At the r2SCAN+rVV10 level, Mo2V2S7Se in P3m1 shows a net magnetic moment μ of 0.16 Bohr magnetons per atom.

According to GGA-PBE, MnIr3 in P63/mmc, hexagonal (remark: not the ground state) has a net magnetic moment μ of 0.42 Bohr magnetons per atom.

At the GGA-PBEsol level, a free-standing 2D crystal of CoCrS2Cl2 shows a net magnetic moment μ of 0.50 Bohr magnetons per atom.

At the r²SCAN level, Ag4MnAuO5 in Cmcm shows a net magnetic moment μ of 0.00 Bohr magnetons per atom.

According to rev-vdW-DF2, iron(III) bromide in R-3, rhombohedral (remark: not the ground state) has a net magnetic moment μ of 1.23 Bohr magnetons per atom.

According to WC, FeNiB in Ima2 (+1.2% biaxial strain in the (001) plane) has a net magnetic moment μ of 0.69 Bohr magnetons per atom.

According to r²SCAN, La4Fe3O10 in I4/mmm, tetragonal (remark: doubtful) has a net magnetic moment μ of 0.65 Bohr magnetons per atom.

At the GGA-PBE level, Fe2Ni in P-3m1 (+2% biaxial strain in the (0001) plane) shows a net magnetic moment μ of 1.97 Bohr magnetons per atom.

At the r²SCAN level, Sr3CoO4F in I4/mcm, tetragonal shows a net magnetic moment μ of 0.00 Bohr magnetons per atom.

In the lab, Fe0.25Pt0.75 (alloy, Fm-3m) shows a saturation moment per atom of 0.94 μB (4.2 K, magnetization). According to r²SCAN, isoferroplatinum (Pt3Fe) (remark: not the ground state) has a net magnetic moment μ of 1.19 Bohr magnetons per atom.

At the LDA level, VNiSi in F-43m, cubic shows a net magnetic moment μ of 0.27 Bohr magnetons per atom.

According to vdW-DF, RbK2Mn2F7 in I4/mmm, tetragonal ((001)-plane biaxial strain: +1%) (remark: not the ground state) has a net magnetic moment μ of 0.83 Bohr magnetons per atom.